Simulation summary

| Compound | Space group | Case | experimental value | Theory | Remark | Result |
|---|---|---|---|---|---|---|
| tetragonal HI2Rb | I4/mcm | - | - | DFT (r2SCAN) | - | lattice constant a 8.196 Å; lattice constant c 9.101 Å; density 3.697 g/cm³; mean distance to the nearest neighbour 2.389 Å; mean distance from Rb to its 8 nearest neighbours 3.813 Å |
| tetragonal Al4Co5Ge | P4/mmm | uniaxial strain ε = +1% along [001] | - | DFT (PBEsol) | - | volume 11.4 Å³ per atom |
| tetragonal FeGa5Hf | P4/mmm | uniaxial strain ε = -3.6% along [100] | - | hybrid DFT (HSE06) | - | volume 15.5 Å³ per atom |
| tetragonal MgO4Zn3 | P-4m2 | ε_biax = +1% in the (001) plane | MgO4Zn3 (alloy, P63mc): band gap = 3.83 eV (film, optical absorption) | hybrid DFT (HSE06) | - | computed band gap 2.93 eV |
| tetragonal Cl4PbSr | P4/mmm | - | - | DFT (r2SCAN) | - | lowest optical phonon at the zone centre (negative if imaginary) 41.03 cm⁻¹; mean electronic relative permittivity 3.484; long-wavelength refractive index (mean over directions) 1.867 |
| CoCu2Ag2 | P3m1 | at 16 GPa | - | MACE-MPA-0 (machine-learned potential) | - | lowest optical phonon at the zone centre (negative if imaginary) 81.19 cm⁻¹ |
| hexagonal AsCs2SbZn2 | P-6m2 | - | - | hybrid DFT (HSE06) | - | energy of formation -0.47 eV per atom |
| AuHS | Aem2 | - | - | evGW0@r2SCAN | doubtful: the step to a band edge, which was taken from another method's bands, may not hold here | computed band gap 2.84 eV |
| tetragonal Ge2O8SiSn | P-4 | - | - | DFT (PBEsol) | - | mean electron mass 0.60 electron masses |
| rhombohedral BaNa4P2 | R-3m | - | - | hybrid DFT (HSE06) | - | energy of formation -0.59 eV per atom |
| cubic H6IrKNaRb | F-43m | - | - | DFT (PBEsol) | doubtful: two programs disagree under PBEsol | static permittivity 19.5 |
| tetragonal HgPb2S4Zn | P-42m | using the ZnCd2HgS4 cell parameters | - | HLE16 | - | computed band gap 1.41 eV |
| Ba2GeO4 | Fddd | - | - | DFT (r2SCAN) | without LO-TO splitting | top optical phonon 729 cm⁻¹ |
| rhombohedral In5N4P | R3m | uniaxial strain ε = -0.75% along [0001] | - | PET-OMat-S (machine-learned potential) | - | energy relative to the unstrained cell 0.533 meV/atom; uniaxial stress, positive in tension -1.254 GPa |
| trigonal SSe3Zn4 | P3m1 | at a pressure of 4.5 GPa | - | PET-OMat-S (machine-learned potential) | - | lowest optical phonon at the zone centre (negative if imaginary) 40.65 cm⁻¹ |
| hexagonal GeNbTi | P-62m | - | - | HSEsol | - | computed band gap 0.00 eV |
| monoclinic BCSc4 | P2/m | - | - | HISS | - | density of states within about 0.2 eV of the Fermi level 0.569 states/eV per atom |
| tetragonal MgNaO4Sb | I-4 | at a pressure of 20 GPa | - | PET-OMat-S (machine-learned potential) | - | volume 11.5 Å³ per atom |
| cubic CaO4Sc2 | Fd-3m | - | - | hybrid DFT (HSE06) | - | mean electron mass 0.82 electron masses |
| monoclinic NaO3 | P2_1 | uniaxial strain ε = +0.5% along [001] | - | DFT (PBEsol) | without LO-TO splitting | top optical phonon 1066 cm⁻¹ |
| Hf2SnSSe5 | P3m1 | +1.6% uniaxial strain along [11-20] | - | RS-DDH | - | computed band gap 1.08 eV |
| tetragonal AsAuO4 | I-4 | - | - | DFT (PBEsol) | - | shear modulus (Hill average) 33.22 GPa; Young's modulus (Hill average) 82.13 GPa; elastic constant C11 178.1 GPa; elastic constant C12 -34.34 GPa; elastic constant C13 37.57 GPa |
| tetragonal Al3MnRh2 | P4/mmm | - | - | DFT (PBEsol) | without LO-TO splitting | top optical phonon 408 cm⁻¹ |
| rhombohedral AlZn | R-3m | - | - | DFT (PBEsol) | without LO-TO splitting | top optical phonon 283 cm⁻¹ |